Crystal  Symmetry  System  Theory  Remark  Result  measured
InGaS2  P-6m2, #187  -  MACE-MPA-0+D3(BJ) (machine-learned potential)  -  mean atomic volume 24.3 Å³/atom  -
YSc2N3  Immm, #71  uniaxially strained by +0.5% along [100]  PBEsol  -  frequency of the lowest Γ-point optical mode (negative values denote imaginary frequencies) 138.7 1/cm  -
Ge8S3Se5  C2/m, #12  -  PW91  doubtful: the gap is so narrow that the bands may be crossed or inverted  calculated direct band gap 0.079 eV  -
NiPd  P4/mmm, #123  P4/mmm-ordered, unlike-pair fraction 22%  MACE-MPA-0 (machine-learned potential)  -  single-crystal elastic constant C44 103.3 GPa; ν_VRH 0.341; aggregate compressional wave velocity VP 5.015 km/s; vt (polycrystal) 2.465 km/s; Debye temperature from elastic constants 348.3 K  -
manganese phosphorus trisulfide (MnPS3)  C2/m, #12  -  r2SCAN  doubtful: it includes the strain energy of another functional's geometry  formation energy from the elements -0.69 eV/atom  -
AuAg2Cu2In7  P2, #3  at 4 GPa  r2SCAN  -  D(E) averaged from about 0.4 eV below to about 0.4 eV above EF 0.336 states/eV per atom  -
KCoO2  Cmme  -2% biaxial strain in the (110) plane  PET-OMat-S (machine-learned potential)  -  mean atomic volume 14.4 Å³/atom  unstrained KCoO2 (P4/nmm): volume 14.36 Å³/atom (diffraction)
PbCdS2  P4/mmm, #123  at 1.5 GPa  MACE-MPA-0 (machine-learned potential)  -  mean atomic volume 23.4 Å³/atom  -